Formula, Symmetry, System, Method, Remark, Result, expt.
cubic aluminum monophosphide, -, (110) in-plane biaxial strain of +0.8%, GFN1-xTB (tight binding), -, wavenumber of the lowest-lying optical phonon at the Brillouin zone centre (negative if imaginary) 357.9 1/cm, -
AlIn2P2As, I-4m2, -, PET-OMAD-S (machine-learned potential), -, polycrystalline shear modulus in the Voigt-Reuss-Hill approximation 30.61 GPa; Young's modulus (Voigt–Reuss–Hill average) 79.60 GPa; c11 115.4 GPa; c12 31.54 GPa; c13 52.72 GPa; c33 92.29 GPa, -
TiAl, I41/amd, -, PBEsol, -, c33 234.1 GPa; c44 69.47 GPa; ν_VRH 0.298, "TiAl (γ, P4/mmm): Poisson's ratio = 0.238"
MgCNi3, Pm-3m, external pressure of 6 GPa, PBEsol, -, volume 10 Å³ per atom, -
diamond cubic elemental silicon, -, -, HSE06, -, calculated electronic band gap 1.2 eV, band gap = 1.1 eV (bulk)
Ca2NCl, R-3m, -, PBEsol, without LO-TO splitting, top zone-centre optical mode 432 1/cm, -
cubic boron monoarsenide, -, -, PBEsol, -, bulk elastic modulus 141 GPa, "bulk modulus = 142 GPa (cubic, single crystal)"
WC-type NbN, P-6m2, -2% uniaxial strain along [11-20], PBEsol, -, volume 11 Å³ per atom, unstrained NbN (P-6m2): volume = 10.44 Å³/atom (diffraction)
Ca2As, I4/mmm, -, PET-OMAD-S (machine-learned potential), without LO-TO splitting, top zone-centre optical mode 239 1/cm, -
AlB2-type scandium diboride, P6/mmm, -, PBEsol, -, c13 77.25 GPa; c33 381.3 GPa; c44 194.4 GPa; ν_VRH 0.122; vL (polycrystal) 11.22 km/s; polycrystalline shear wave velocity 7.356 km/s, -
VNb2C, P63/mmc, -, PET-OMat-S (machine-learned potential), not the ground state, formation energy per atom -0.2 eV per atom, -
Ni2ZrSi2, I4/mmm, -, PBEsol, -, formation energy per atom -0.9 eV per atom, -